First-principles data

Compound, Symmetry, System, Functional, Result, experimental value
Be2AsI, P3m1, -, PBE+D3(BJ), cell parameter a 3.796 Å; unit cell dimension c 6.747 Å; density ρ 4.335 g cm⁻³; average nearest-neighbor distance ⟨dNN⟩ 2.251 Å, -
hexagonal diamond Sn, P63/mmc, -2% biaxial strain in the (11-20) plane, PBEsol, cell parameter a 4.560 Å; unit cell dimension c 7.424 Å; density ρ 5.798 g cm⁻³; average nearest-neighbor distance ⟨dNN⟩ 2.797 Å; shortest Sn–neighbor distance in the first coordination shell 2.797 Å; first-shell Sn bond distance (max.) 2.812 Å, "unstrained Sn (white tin, I41/amd): density = 7.3 g/cm³ (293 K)"
BaMnSb₂, #139, pressurized to 0.5 GPa, PBE, cell parameter a 4.443 Å; unit cell dimension c 24.41 Å; density ρ 6.007 g cm⁻³; average nearest-neighbor distance ⟨dNN⟩ 3.040 Å; shortest Ba–neighbor distance in the first coordination shell 3.564 Å; first-shell Ba bond distance (max.) 3.991 Å, "BaMnSb2 (D023, I4/mmm) at ambient pressure: a = 4.53, c = 24.34 Å"
rutile HfO₂, -, ε_biax = +1.2% in the (001) plane, PBE, cell parameter a 4.918 Å; unit cell dimension c 3.202 Å; density ρ 9.028 g cm⁻³; average nearest-neighbor distance ⟨dNN⟩ 2.098 Å; shortest Hf–neighbor distance in the first coordination shell 2.098 Å; first-shell Hf bond distance (max.) 2.122 Å, "unstrained HfO2 (tetragonal, P42/nmc): density = 10010 kg/m³, or 10.01 g/cm³"
Ba2Y2Mn4O11, Cmmm, -, PBE+U, cell parameter a 8.155 Å; b-axis length 15.48 Å; unit cell dimension c 3.838 Å, -
Au3InSb, P2/m, -, PBEsol, cell parameter a 5.875 Å; b-axis length 4.802 Å; unit cell dimension c 7.652 Å; density ρ 12.74 g cm⁻³; average nearest-neighbor distance ⟨dNN⟩ 2.772 Å; angle between the a and c axes of the conventional cell 92.21 °, -
Ca₃NiO₄F, #140, -, PBE+U, cell parameter a 6.415 Å; unit cell dimension c 11.07 Å, -
hexagonal BN, -, under uniaxial strain of -1.6% in the [112̄0] direction, rev-vdW-DF2, cell parameter a 2.507 Å; unit cell dimension c 6.542 Å; density ρ 2.338 g cm⁻³; average nearest-neighbor distance ⟨dNN⟩ 1.436 Å; shortest B–neighbor distance in the first coordination shell 1.436 Å; first-shell B bond distance (max.) 1.448 Å, "unstrained BN (hexagonal, P63/mmc): a = 2.5, c = 6.65 Å; unstrained BN (layered, graphite-like, P63/mmc): density = 2.25 g/cm³"
ScCrBC, #59, -, PBE, cell parameter a 3.277 Å; b-axis length 9.367 Å; unit cell dimension c 5.680 Å, -
AlSb, #129, -, rev-vdW-DF2, cell parameter a 3.136 Å; unit cell dimension c 9.384 Å; density ρ 5.354 g cm⁻³; average nearest-neighbor distance ⟨dNN⟩ 2.978 Å, "AlSb (zincblende, F-43m): density = 4.25 g/cm³"
CrAs, Pnma, -0.8% biaxial strain in the (100) plane, PBE, cell parameter a 5.694 Å; b-axis length 3.548 Å; unit cell dimension c 6.223 Å; density ρ 6.704 g cm⁻³; average nearest-neighbor distance ⟨dNN⟩ 2.466 Å; shortest As–neighbor distance in the first coordination shell 2.466 Å, "CrAs (Pnma): a = 5.741, b = 3.486, c = 6.222 Å (diffraction, on the paper's own axes); unstrained CrAs (B31 (MnP type), Pnma): density = 6.81 g/cm³"
Co₂₂B₆Sb, #225, -, PBE, cell parameter a 10.50 Å, -
rutile TiO₂, #136, pressurized to 6 GPa, PBEsol, cell parameter a 4.548 Å; unit cell dimension c 2.928 Å; density ρ 4.379 g cm⁻³; average nearest-neighbor distance ⟨dNN⟩ 1.934 Å; average nearest-neighbor distance at the 6-coordinate Ti site 1.940 Å, "TiO2 (rutile, P42/mnm) at ambient pressure: a = 4.601, c = 2.963 Å (powder, XRD Rietveld refinement), density = 4.3 g/cm³ (specific gravity)"
beta-Si₃N₄, #176, ε_biax = +0.8% in the (0001) plane, PBEsol, cell parameter a 7.688 Å; unit cell dimension c 2.902 Å; density ρ 3.137 g cm⁻³; average nearest-neighbor distance ⟨dNN⟩ 1.744 Å; shortest N–neighbor distance in the first coordination shell 1.744 Å; first-shell N bond distance (max.) 1.751 Å, "unstrained Si3N4 (β, P63/m): a = 7.608, c = 2.91 Å, density = 3.2 g/cm³ (whisker)"
Mg₂ZnO₃, #71, ε_biax = -1% in the (010) plane, PBE, cell parameter a 2.999 Å; b-axis length 4.312 Å; unit cell dimension c 8.982 Å; density ρ 4.632 g cm⁻³; average nearest-neighbor distance ⟨dNN⟩ 2.107 Å; shortest O–neighbor distance in the first coordination shell 2.096 Å, -
NbWS₄, #8, -, PBE+D3(BJ), cell parameter a 11.91 Å; b-axis length 3.229 Å; unit cell dimension c 5.608 Å; density ρ 6.316 g cm⁻³; average nearest-neighbor distance ⟨dNN⟩ 2.417 Å; angle between the a and c axes of the conventional cell 99.15 °, -
W2MoO9, P-3m1, -, PBEsol, cell parameter a 5.369 Å; unit cell dimension c 6.572 Å; density ρ 6.151 g cm⁻³; average nearest-neighbor distance ⟨dNN⟩ 1.896 Å; shortest Mo–neighbor distance in the first coordination shell 1.892 Å; first-shell Mo bond distance (max.) 1.892 Å, -
ordered Ga₁.₅Al₀.₅NP, #156, ε_biax = +2% in the (112̄0) plane, PBEsol, cell parameter a 3.542 Å; unit cell dimension c 11.89 Å; density ρ 4.271 g cm⁻³; average nearest-neighbor distance ⟨dNN⟩ 2.059 Å; shortest P–neighbor distance in the first coordination shell 2.268 Å; first-shell P bond distance (max.) 2.390 Å, -
YLaCo₂Si₂, #99, -, PBEsol, cell parameter a 3.936 Å; unit cell dimension c 6.993 Å; density ρ 6.158 g cm⁻³; average nearest-neighbor distance ⟨dNN⟩ 2.512 Å; shortest Y–neighbor distance in the first coordination shell 2.866 Å; first-shell Y bond distance (max.) 3.263 Å, -
ordered Ba₀.₅Sr₀.₅Hf₀.₅Zr₀.₅O₃, #216, -, PBEsol, cell parameter a 8.293 Å; density ρ 6.879 g cm⁻³; average nearest-neighbor distance ⟨dNN⟩ 2.241 Å, -
NaTa₃O₈, #59, -, PBEsol, cell parameter a 3.798 Å; b-axis length 8.765 Å; unit cell dimension c 10.30 Å; density ρ 6.723 g cm⁻³; average nearest-neighbor distance ⟨dNN⟩ 1.904 Å; shortest Ta–neighbor distance in the first coordination shell 1.772 Å, -
Co₃NiC₂, #6, ε_biax = -1.2% in the (001) plane, PBEsol, cell parameter a 4.241 Å; b-axis length 2.808 Å; unit cell dimension c 4.440 Å; density ρ 8.153 g cm⁻³; average nearest-neighbor distance ⟨dNN⟩ 1.865 Å; shortest Ni–neighbor distance in the first coordination shell 1.912 Å, -
Fe₃Pt₂Ni₅, #12, ε_biax = +1.5% in the (001) plane, PBE, cell parameter a 8.657 Å; b-axis length 2.673 Å; unit cell dimension c 10.94 Å; density ρ 11.35 g cm⁻³; average nearest-neighbor distance ⟨dNN⟩ 2.525 Å; shortest Fe–neighbor distance in the first coordination shell 2.453 Å, -
PdPt₃SiGe₃, #6, ε_biax = -1% in the (001) plane, r²SCAN, cell parameter a 5.679 Å; b-axis length 3.622 Å; unit cell dimension c 6.185 Å; density ρ 12.24 g cm⁻³; average nearest-neighbor distance ⟨dNN⟩ 2.461 Å; shortest Ge–neighbor distance in the first coordination shell 2.471 Å, -